First-principles data

Na2AgTl3S6 (space group C2/m), +2.25% biaxial strain in the (001) plane / hybrid DFT (HSE06) / lattice constant a: 6.965 Å / lattice constant b: 11.84 Å / unit-cell parameter c: 6.877 Å / calculated density: 5.937 g/cm^3 / mean nearest-neighbour (NN) spacing: 2.695 Å / distance from sodium to the closest atom in its first coordination shell: 2.842 Å
HfO2 (space group Pca21), -1.5% uniaxial strain along [001] / hybrid DFT (HSE06) / lattice constant a: 5.260 Å / lattice constant b: 5.053 Å / unit-cell parameter c: 4.986 Å / calculated density: 10.55 g/cm^3 / mean nearest-neighbour (NN) spacing: 2.060 Å / distance from oxygen to the closest atom in its first coordination shell: 2.034 Å; vs experiment: unstrained HfO2 (phase not stated): density 10.108 g/cm³ (X-ray diffraction)
MnPdTe (space group R3m) / DFT (PBEsol) / lattice constant a: 4.389 Å / unit-cell parameter c: 10.81 Å / calculated density: 7.981 g/cm^3 / mean nearest-neighbour (NN) spacing: 2.683 Å
ordered Hf0.5Ti0.5SSe (space group P-3m1), +1% biaxial strain in the (0001) plane / r2SCAN+D3(BJ) / lattice constant a: 3.620 Å / unit-cell parameter c: 11.79 Å / calculated density: 5.566 g/cm^3 / mean nearest-neighbour (NN) spacing: 2.553 Å / distance from hafnium to the closest atom in its first coordination shell: 2.636 Å / d_max from Hf to its first coordination shell: 2.636 Å
ZrAs2O6F2 (space group P-3m1), -2.4% uniaxial strain along [0001] / HSE06+D3 / lattice constant a: 5.693 Å / unit-cell parameter c: 5.949 Å / calculated density: 3.729 g/cm^3 / mean nearest-neighbour (NN) spacing: 1.700 Å / distance from arsenic to the closest atom in its first coordination shell: 1.653 Å / d_max from As to its first coordination shell: 1.705 Å
C6H8N2O3 (space group C2/c), at 1.5 GPa / r2SCAN+D3(BJ) / lattice constant a: 18.20 Å / lattice constant b: 3.460 Å / unit-cell parameter c: 19.82 Å / calculated density: 1.687 g/cm^3 / mean nearest-neighbour (NN) spacing: 1.097 Å / distance from nitrogen to the closest atom in its first coordination shell: 1.024 Å; vs experiment: C6H8N2O3 (C2/c): a = 18.747, b = 3.813, c = 20.481 Å (single crystal, 298 K, single-crystal X-ray diffraction, on the paper's own axes)
Y3ZnGa2 (space group I4/mmm) / DFT (r2SCAN) / lattice constant a: 5.034 Å / unit-cell parameter c: 21.41 Å / calculated density: 5.774 g/cm^3 / mean nearest-neighbour (NN) spacing: 3.070 Å / distance from yttrium to the closest atom in its first coordination shell: 3.057 Å / d_max from Y to its first coordination shell: 3.108 Å
Pt3Se4 (space group R-3m), at 1 GPa / DFT (r2SCAN) / lattice constant a: 3.746 Å / unit-cell parameter c: 34.97 Å / calculated density: 10.56 g/cm^3 / mean nearest-neighbour (NN) spacing: 2.474 Å / ⟨dNN⟩ (Se site, 3-fold coordination): 2.479 Å